Calculated properties

DFT-r2SCAN run on CuY₂LiSe₄ in Pmn2₁, #31 finished: volume = 24.1 Å³/atom
DFT-r2SCAN run on Sc₂ZnSe₄ in P6₃mc, #186 finished: density = 4.70 g/cm³, energy above competing phases = 24 meV/atom, cohesive energy = 4.43 eV/atom
DFT-HSE06 run on Mn₂Ca₃O₅ in R3̄m, #166 finished: volume = 12.5 Å³/atom
r2SCAN+rVV10 run on Mo₂Ta₅Pd₂N₆ in P3m1, #156 finished: energy of formation = -1.01 eV/atom
r2SCAN+rVV10 run on NbAcO₄ in P2₁/c, #14, (110) face finished: ionization energy = 7.09 eV
DFT-HSE06 run on Lu₂O₂S in P3̄m1, #164 finished: theoretical band gap = 4.21 eV; vs expt.: band gap = 4.48 eV (powder, diffuse reflectance)
DFT-r2SCAN run on Lu₄Ca₅Ge₁₀ in Cmmm, #65 finished: shear modulus = 41 GPa, Young's modulus = 100 GPa
DD-r2SCANH with spin-orbit coupling run on ordered In₀.₅Al₀.₅Sb in I4̄2d, #122 finished: theoretical band gap = 1.23 eV
a hybrid's calculation of manganese's light (HSE06 ΔSCF on r2SCAN+U's structure, scaled to measurement) run on monoclinic WCaSr₂O₆ finished: energy of Mn²⁺'s emission = 1.84 eV
DFT-r2SCAN run on Zr6Ni16Ge7 in Fm-3m finished: volume = 13.3 Å³/atom
r2SCAN+rVV10, against HSE06's band edges run on ZnHgSbI in Pmma, #51, H interstitial defect finished: defect's donor level, below the conduction-band bottom = 1.35 eV, defect's acceptor level, above the valence-band top = 0.55 eV, defect's deepest level, from the nearer band edge = 0.55 eV, formation energy of interstitial H⁺ at the valence-band top = 0.83 eV
DFT-r2SCAN run on AlCo₆Ti in Fm3̄m, #225 finished: energy of formation = -0.14 eV/atom